cubic PbTiO₃ in Pm3̄m, No. 221, Pmmm initial structure by MACE-MPA-0 (machine-learned potential) => V/N 13 Å³/atom; vs experimental value: PbTiO3 (P4mm): volume 12.62 Å³/atom (298 K, diffraction)
rhombohedral ordered In₀.₅Al₁.₅O₃ in R3, No. 146, under biaxial strain of +2% in the (0001) plane by PBEsol+D3(BJ) => V/N 10 Å³/atom
cubic CoTi₂ in Fm3̄m, No. 225 by GGA-PBE => V/N 16 Å³/atom; vs experimental value: CoTi2 (Fd-3m): volume 12.70 Å³/atom (diffraction)
orthorhombic HfTaTi₂O₈ in Pmmm, No. 47, under biaxial strain of +1% in the (001) plane by r²SCAN => V/N 12 Å³/atom
rhombohedral BiInAsSb in R3m, No. 160 by MACE-MPA-0 (machine-learned potential) => V/N 28 Å³/atom
tetragonal ordered BaCl₀.₄Br₁.₆ in P4/n, No. 85 by GGA-PBEsol => V/N 34 Å³/atom
zinc-blende FeN in F-43m, +1.2% biaxial strain in the (001) plane by GGA-PBE => V/N 10 Å³/atom; vs experimental value: unstrained FeN (F-43m): volume 9.99 Å³/atom (diffraction)
orthorhombic Ni₃Ag₃Sn₂ in Pmm2, No. 25, under biaxial strain of -0.5% in the (010) plane by GGA-PBEsol => V/N 15 Å³/atom
AlPb2TaO6 in Pmm2 by MACE-MPA-0 (machine-learned potential) => V/N 13 Å³/atom
hexagonal ordered TaAs₀.₅P₀.₅ in P6̄m2, No. 187 by GGA-PBEsol => V/N 16 Å³/atom
rhombohedral ordered Ga₀.₈Al₀.₂P in R3m, No. 160 by SevenNet-0+D3(BJ) (machine-learned potential) => V/N 20 Å³/atom
orthorhombic ordered TiSi₀.₅Ge₀.₅ in Pmmm, No. 47, under biaxial strain of +0.5% in the (001) plane by PET-OMat-S (machine-learned potential) => V/N 16 Å³/atom
IrO2 in P42/mnm by GGA-PBEsol => V/N 11 Å³/atom; vs experimental value: volume 10.68 Å³/atom (diffraction)
monoclinic Ga₅AlN₆ in Cm, No. 8, 2.5 GPa by GFN1-xTB (tight binding) => V/N 13 Å³/atom
HfZr3O8 in P2 by MACE-MPA-0 (machine-learned potential) => V/N 13 Å³/atom
monoclinic TaVS₅ in Pm, No. 6 by GGA-PBEsol => V/N 20 Å³/atom
monoclinic Na₃BN₂ in P2₁/c, No. 14 by r²SCAN => V/N 14 Å³/atom; vs experimental value: volume 13.87 Å³/atom (diffraction)
rhombohedral Fe₃Sn₂ in R3̄m, No. 166 by GGA-PBEsol => V/N 15 Å³/atom
α-Sn in Fd-3m by DFT-LDA => V/N 33 Å³/atom; vs experimental value: volume 34.19 Å³/atom (diffraction)
delta-AuSn in P6₃/mmc, No. 194, under biaxial strain of -3% in the (112̄0) plane by GGA-PBEsol => V/N 22 Å³/atom; vs experimental value: unstrained AuSn (P63/mmc): volume 22.35 Å³/atom (diffraction)
tetragonal LaBiAl₂O₆ in P4/mmm, No. 123 by r²SCAN => V/N 11 Å³/atom
orthorhombic ordered Mo₀.₇₅W₀.₂₅S₂ in Imm2, No. 44, under biaxial strain of +1% in the (010) plane by PET-OMat-S+D3(BJ) (machine-learned potential) => V/N 18 Å³/atom
monoclinic Nb₂CrSe₄ in C2/m, No. 12, ε_[100] = -1%, uniaxial by GFN1-xTB (tight binding) => V/N 17 Å³/atom; vs experimental value: unstrained Nb2CrSe4 (C2/m): volume 19.17 Å³/atom (diffraction)
orthorhombic ScNbO₄ in Cmmm, No. 65 by PET-OMat-S (machine-learned potential) => V/N 12 Å³/atom
orthorhombic NaCdHBr₂ in Pmmm, No. 47 by PBEsol+D3(BJ) => V/N 21 Å³/atom
tetragonal TlAlF₄ in P4/mmm, No. 123, ε_[001] = +1.5%, uniaxial by RPBE => V/N 16 Å³/atom; vs experimental value: unstrained TlAlF4 (P4/mmm): volume 14.36 Å³/atom (diffraction)
trigonal ordered In₀.₅Al₀.₅N in P3m1, No. 156, 10 GPa by PET-MAD-S 1.6 (machine-learned potential) => V/N 12 Å³/atom
monoclinic Pb₄GeCSn₂ in Pm, No. 6 by GGA-PBE => V/N 28 Å³/atom
rhombohedral AuCu₆ in R3̄m, No. 166, ε_[0001] = -1%, uniaxial by PET-OMat-S (machine-learned potential) => V/N 13 Å³/atom
fluorite-type LaH2 in Fm-3m by GGA-PBEsol => V/N 15 Å³/atom; vs experimental value: volume 15.17 Å³/atom (diffraction)
tetragonal ordered CdSe₀.₅S₀.₅ in P4̄m2, No. 115, under biaxial strain of +1.5% in the (001) plane by GGA-PBEsol => V/N 27 Å³/atom
A-site-ordered spinel CuInCr₄S₈ by GGA-PBE => V/N 19 Å³/atom